| crystal | space group | case | functional | remark | result | measured |
|---|---|---|---|---|---|---|
| YAlO3 (yttrium orthoaluminate) | R32 | - | r²SCAN | - | computed widest gap near the Fermi level 4.844 eV; computed gap between filled and empty levels 4.844 eV | - |
| gamma-HMnO2 | P21/c | neutral O vacancy (4-fold site), 32-atom cell, from the pure elements | r²SCAN | - | defect formation energy 3.8 eV | - |
| Au3 Cu1 Sn4(100) surface | C2/m | thickness t = 10.8 Å | GGA-PBEsol | - | mean distance to the nearest neighbour 2.645 Å; distance between the film's outermost nuclei 10.23 Å; shortest distance between two atoms 2.572 Å | - |
| ordered Si0.5Ge0.5 | Cmc2_1 | Ga substitutional on Si (Ga_Si), 25% Ga doping, +2.4% biaxial strain in the (10-10) plane | GGA-PBEsol | - | lattice constant a 4.007 Å; lattice constant b 6.731 Å; lattice constant c 6.618 Å; mean distance from the doped site to its 4 nearest neighbours 2.473 Å; change in volume per atom 0.347 % | - |
| ordered Sn0.25Ge0.75(10-10) surface | P-3m1 | 3.6 Å layer with hydrogen surface passivation | r²SCAN | - | computed band gap 1.4 eV | - |
| SrCuSb | P63/mmc | neutral Sb-on-Cu antisite, 24-atom cell, from the pure elements | GGA-PBEsol | - | defect formation energy 1.0 eV | - |
| BiSbSeTe2 | C2/m | - | r²SCAN+D3(BJ) | - | volume 32 Å³ per atom | - |
| wurtzite BP | P63mc | - | GGA-PBEsol | doubtful | mean electronic relative permittivity 9.260; long-wavelength refractive index (mean over directions) 3.043 | BP (F-43m): refractive index = 3; BP (zinc-blende, F-43m): electronic permittivity = 8.2 |
| Ga6 S2 Se1 Te3 | - | neutral Te-on-S antisite defect (Te_S) in a sheet, supercell of 36 atoms | rev-vdW-DF2 | doubtful | ionization potential 5.4 eV | - |
| 1T-HfSe2 | P-3m1 | sheet, 1 layer | WC | - | electron affinity 5.1 eV | - |
| Ta2O5 (tantalum pentoxide) | Cmmm | (010) face, thickness t = 19.7 Å | GGA-PBE | - | computed band gap 1.0 eV | bulk Ta2O5 (Amm2): band gap = 4.0 eV (powder, diffuse reflectance) |
| ordered TiGe0.5Si1.5 | C2 | - | GGA-PBEsol | - | volume 14 Å³ per atom | - |
| SiO2 | - | (0001) film, about 9 Å thick, with Se for the outermost O | DFT-LDA | - | electron affinity 4.3 eV | - |
| calcite-type scandium borate | R-3c | - | B3LYP | - | computed band gap 6.4 eV | - |
| Hf3 N6 Ti2 Zr1 | P-1 | - | BLYP | - | density of states within about 0.4 eV of the Fermi level 0.379 states/eV per atom | - |
| Ge1 Pt2 | P31m | Ga substitutional on Ge (Ga_Ge) (site 2 of 2), sublattice concentration 1/9 | LAK | - | density of states within about 0.4 eV of the Fermi level 0.243 states/eV per atom | - |
| ordered Ba0.5Sr0.5NbO3 | I4/mmm | H substitutional on O (H_O), sublattice concentration 1/18 | GGA-PBE | - | substitution energy 5.2 eV | - |
| VWSi4 | Cmmm | (010) surface, 3.9 Å film | r²SCAN | - | mean distance to the nearest neighbour 2.458 Å; distance between the film's outermost nuclei 2.414 Å; shortest distance between two atoms 2.414 Å | - |
| NbS (niobium monosulfide) | P-6m2 | (11-20) face, thickness t = 8.2 Å | GGA-PBEsol | - | density of states within about 0.2 eV of the Fermi level 0.803 states/eV per atom | - |
| Ga6 S2 Se3 Te1 | - | atomically thin sheet | r²SCAN | - | computed band gap 2.6 eV | - |
| rutile titanium dioxide(110) surface | - | thickness t = 9.7 Å | GGA-PBEsol | - | computed band gap 1.4 eV | bulk TiO2 (rutile, P42/mnm): band gap = 3.0 eV (bulk) |
| ordered AlP0.5As0.5 | R3m | Mg substitutional on Al (Mg_Al) (next to 1 As and 3 P), sublattice concentration 1/14 | r²SCAN | - | substitution energy 1.1 eV | - |
| BaSrTi2O6 | Cm | - | r²SCAN+D3(BJ) | - | energy of formation -3.5 eV per atom | - |
| Zn4GeSiO8 | I-4 | - | GGA-PBE | - | lattice constant a 7.169 Å; lattice constant c 6.626 Å | - |
| Fe3Co2Pt | P4/mmm | (110) surface, 7.8 Å film | DFT-LDA | - | density of states within about 0.2 eV of the Fermi level 0.920 states/eV per atom; spin polarisation near the Fermi level -59.74 %; largest spin moment on one atom 3.026 μB | - |
| C1 Nb2 S1(010) surface | Imm2 | thickness t = 7.9 Å | GGA-PBE | - | work function 4.4 eV | - |
| ordered Rb0.75Na0.25F | Pm-3m | - | AM05 | - | shear modulus (Hill average) 14.78 GPa; Young's modulus (Hill average) 37.63 GPa; highest zone-centre vibration of the computed cell 198.6 cm⁻¹; Poisson's ratio (Hill average) 0.273; longitudinal speed of sound in a polycrystal 3.641 km/s; transverse speed of sound in a polycrystal 2.036 km/s | - |
| Ni (nickel) | - | In at a substitutional site (In_Ni), 3.7% In doping | DFT-LDA | - | density of states within about 0.4 eV of the Fermi level 1.458 states/eV per atom; spin polarisation near the Fermi level -61.76 %; largest spin moment on one atom 0.673 μB | - |
| Ge1 P2 Pb1 | P3m1 | - | PBEsol0 | - | computed band gap 1.4 eV | - |
| GaS (gallium(II) sulfide) | R-3m | neutral S interstitial (S_i), biaxially strained by +2.4% in the (0001) plane, cell of 52 atoms | r²SCAN+D4 | - | computed widest gap near the Fermi level 1.347 eV; computed gap between filled and empty levels 1.347 eV | GaS (3-layer polytype, R-3m): band gap = 2.55 eV (film, room-temperature photoluminescence) |
| Ta2 Ti1(0001) surface | P-3m1 | thickness t = 11.3 Å | GGA-PBE | - | density of states within about 0.2 eV of the Fermi level 1.554 states/eV per atom | - |
| ordered Sc0.5Ga0.5YN2 | Pm | - | DFT-LDA | - | energy of formation -1.5 eV per atom | - |